Calculated properties

## trigonal Li2ZrN2 in No. 164
LDA results
calculated band gap: 1.68 eV

## L12 Ni3Ge in Pm-3m, +1.6% uniaxial strain along [111]
PBE results
calculated band gap: 0.00 eV

## zinc-blende BP in F-43m, at 5 GPa
r2SCAN results
calculated band gap: 1.40 eV
measured: BP (adamantine, F-43m) at ambient pressure: band gap = 2.0 eV (300 K)

## zinc-blende ZnS in F-43m, -1% biaxial strain in the (001) plane
GW (G₀W₀@PBE) results
calculated band gap: 3.39 eV
measured: unstrained ZnS (zincblende, F-43m): band gap = 3.85 eV (19 K, measured value quoted from literature)

## trigonal Sn2ZnO3 in No. 164
SCAN results
calculated band gap: 0.00 eV

## tetragonal GaBP2 in No. 115, (001)-plane biaxial strain: -0.5%
PBE results
calculated band gap: 0.26 eV

## γ-MoC in No. 187, at a pressure of 10 GPa
PBEsol results
calculated band gap: 0.00 eV
measured: MoC (NaCl type, Fm-3m) at ambient pressure: band gap = 0 eV (a metal, no gap)

## ZnO in F-43m, +4.5% biaxial strain in the (111) plane
GW (G₀W₀@PBE) results
calculated band gap: 1.44 eV
measured: unstrained ZnO (zinc blende, F-43m): band gap = 3.27 eV

## hexagonal TaP in No. 187
r2SCAN results
calculated band gap: 0.00 eV
measured: TaP (I41md): band gap = 0 eV (metallic, no gap)

## rhombohedral GaAlN2 in No. 160, at a pressure of 1.5 GPa
HSE06@PBE results
calculated band gap: 4.09 eV

## rock salt ZrC in No. 225, +1.5% [110] uniaxial strain
PBE results
calculated band gap: 0.00 eV

## cubic HgF2 in No. 225, -0.8% [111] uniaxial strain
HSE06@PBE results
calculated band gap: 2.94 eV

## trigonal ScInN2 in No. 156
HSE06 results
calculated band gap: 2.52 eV

## zinc-blende GaAs in F-43m
r2SCAN results
calculated band gap: 0.94 eV
measured: band gap = 1.4 eV (300 K)

## rock salt BaS, +1.5% (111) biaxial strain, out-of-plane dimension fixed
PBEsol results
calculated band gap: 2.01 eV
measured: unstrained BaS (Fm-3m): band gap = 3.81 eV (an indirect gap, at an unstated temperature)

## YAlN2 in P3m1, -1% biaxial strain in the (0001) plane
GW (G₀W₀@PBEsol) results
calculated band gap: 2.69 eV